crystal  space group  system  method  remark  calculated min. direct gap [eV]  measured
HgZnSe2  R3m  -  r2SCAN+D4  doubtful: the gap is so narrow that the bands may be crossed or inverted  0.136  -
orthorhombic barium lead zirconium oxide BaPbZr2O6  Amm2  -  HSE06@PBE  -  5.282  -
monoclinic ordered Sn0.75Ge0.25O  C2/m  -  DFT (PBEsol)  doubtful: the gap is so narrow that the bands may be crossed or inverted  0.473  -
orthorhombic Sb2Se3  Pnma  +1.5% uniaxial deformation along [010], cell otherwise fixed  HSE06@PBE  -  1.240  unstrained Sb2Se3 (Pnma): smallest direct gap 1.22 eV
monoclinic Ga2In4PAs5  C2  -  r2SCAN+D3(BJ)  -  0.381  -
wurtzite AlN  P63mc  -1% biaxial strain in the (0001) plane  GW (G0W0 from LDA)  -  5.886  unstrained AlN (P63mc): band gap 6.0 eV (direct)
orthorhombic ordered PbZr0.5Ti0.5O3  Amm2  -  B3LYP  -  3.876  -
PdPtSe2S2  -  nanosheet, uniaxial strain of +1% parallel to the shortest primitive vector  DFT (PBE)  -  1.440  -
tetragonal K4HF3  P4/mmm  -  PBE0@PBE  -  6.271  -
tetragonal TiPbO3  P4mm  P = 4 GPa  GW (G0W0 from PBE)  -  3.776  -
rhombohedral CdPbSSe  R3m  +3% (11-20) biaxial strain, out-of-plane dimension fixed  AM05  -  0.968  -
orthorhombic ordered W0.75Mo0.25O3  Pmm2  -3% uniaxial deformation along [010]  HSE06 hybrid DFT  -  1.450  -
trigonal ordered GaSe0.75S0.25  P3m1  -  PBE+D3  -  0.810  -
orthorhombic ordered Hf0.25Zr0.75O2  C222  +0.75% (001) biaxial strain  DFT (PBE)  -  4.059  -
HfTiZr2O8  P-42m  -2% uniaxial strain along [001]  DFT (PBEsol)  -  3.395  -
monoclinic ordered Mg0.875Zn0.125O  P2/m  -3% (010) biaxial strain  PW91  -  3.949  -
trigonal sodium silver iodide Na2AgI3  P-3m1  -  HSE06@PBE  -  3.592  -
rhombohedral ordered Cd0.5Zn0.5Te  R3m  -2% (0001) biaxial strain  PBE+rVV10L  -  0.567  -
trigonal ordered Ga0.5Al0.5N  P3m1  P = 2.5 GPa  DFT (PBE)  -  2.904  -
Mg2ZnO3  P-3m1  -0.75% biaxial strain in the (0001) plane  DFT-LDA  -  3.279  -
orthorhombic ordered Hf0.5Zr0.5O2  Pmmn  P = 4.5 GPa  HSE06@PBE  -  6.304  -
SnSiO4  P21  -  HSE06@PBE  -  4.574  -
InGaAlP3  P3m1  +3.6% shear strain between [1-100] and [0001]  GW (G0W0 from LDA)  -  1.581  -
tetragonal ordered CsPbCl1.5Br1.5  P-4m2  P = 1 GPa  PBE+D3  -  1.393  CsPbCl1.5Br1.5 (alloy, Pnma) at ambient pressure: band gap 2.72 eV
wurtzite SnC  -  +1.5% (0001) biaxial strain  GW (G0W0 from PBE)  -  1.107  -
SnGeO4  P21/c  -  PBE0@PBE  -  3.162  -
rhombohedral Bi2Te2Se  R-3m  -2% (0001) biaxial strain  PBE+D3(BJ)  -  0.208  unstrained Bi2Te2Se (R-3m): band gap 0.29 eV (maximum of Bi2Te3-Bi2Se3 solid solutions, near this composition)
BaSr2Zr3O9  P4/mmm  on the lattice of BaSr2Ti3O9  HSE06 hybrid DFT  -  5.178  -
ferroelectric TaLiO3  R3c  -  PBEsol0  -  6.079  smallest direct gap 4.9 eV (298 K)
trigonal lanthanum yttrium oxide LaYO3  P3m1  +2.4% uniaxial deformation along [1-100], cell otherwise fixed  DFT (PBE)  -  4.320  -
GeBiSbS4  -  nanosheet, biaxially strained in plane by +3.2%  LAK  doubtful: the gap is so narrow that the bands may be crossed or inverted  0.519  -
Sb2Te2Se  -  nanosheet  HSE06@PBE  -  1.374  -